Computed values

LAK run on HfS (I4₁md, no. 109) finished: cell volume per atom = 17 Å³ per atom
Hartree-Fock run on Ca₂AlTaO₆ (Fm-3m, no. 225) finished: cell volume per atom = 11 Å³ per atom
r2SCAN run on InGaAl₃P₅ (Imm2, no. 44), -1% biaxial strain in the (001) plane finished: cell volume per atom = 21 Å³ per atom
r²SCAN+rVV10 run on BeZn₄Se₂Te₃ (Cm, no. 8) finished: cell volume per atom = 25 Å³ per atom
rMS-RPBEl run on Sc₃SeS₂ (Immm, no. 71) finished: cell volume per atom = 19 Å³ per atom
HISS+SOC run on Al₂TaNbS₈ (Immm, no. 71) finished: cell volume per atom = 20 Å³ per atom
N12 run on Cs₂YbCl₄ (I4/mmm, no. 139) finished: cell volume per atom = 35 Å³ per atom
BEEF-vdW run on Ag₅Pt (Pmmm, no. 47) finished: cell volume per atom = 18 Å³ per atom
PBEsol run on LaPbSbO₆ (P312, no. 149) finished: cell volume per atom = 15 Å³ per atom
r2SCAN run on NbMo₂AlC₂ (P6₃/mmc, no. 194) finished: cell volume per atom = 13 Å³ per atom
LDA run on CsNaAsH (P3m1, no. 156) finished: cell volume per atom = 26 Å³ per atom
vdW-DF3-opt1 run on IrNiCu₂ (P4mm, no. 99) finished: cell volume per atom = 12 Å³ per atom
OFR2 run on PdPt₂Bi₂ (R-3m, no. 166), -1% biaxial strain in the (0001) plane finished: cell volume per atom = 21 Å³ per atom
PBEsol run on Ti3VC2P2 (P3m1) finished: cell volume per atom = 12 Å³ per atom
LDA run on NbAuAl (P6₃/mmc, no. 194) finished: cell volume per atom = 16 Å³ per atom
r2SCAN run on Al₃AsSb₂ (P3m1, no. 156) finished: cell volume per atom = 27 Å³ per atom
rev-vdW-DF2 run on ZnSe finished: cell volume per atom = 23 Å³ per atom [measured: volume 22.76 Å³/atom (diffraction)]
PBEsol run on CuY₃N₂S₂ (P-4m2, no. 115) finished: cell volume per atom = 20 Å³ per atom
r2SCAN run on CuGaSn (Fmmm, no. 69) finished: cell volume per atom = 18 Å³ per atom
BLYP run on CaAg₂La (Fm-3m, no. 225) finished: cell volume per atom = 28 Å³ per atom
PET-MAD-S 1.6 (machine-learned potential) run on Cd₄SSeTe₂ (R-3m, no. 166), at 1.5 GPa finished: cell volume per atom = 24 Å³ per atom
PBEsol run on BaSrLa2Au8 (Immm) finished: cell volume per atom = 25 Å³ per atom
PBEsol run on CdHgZn₅O₇ (R3m, no. 160) finished: cell volume per atom = 13 Å³ per atom
MEAM (force field) run on Co₄Ni (Immm, no. 71) finished: cell volume per atom = 11 Å³ per atom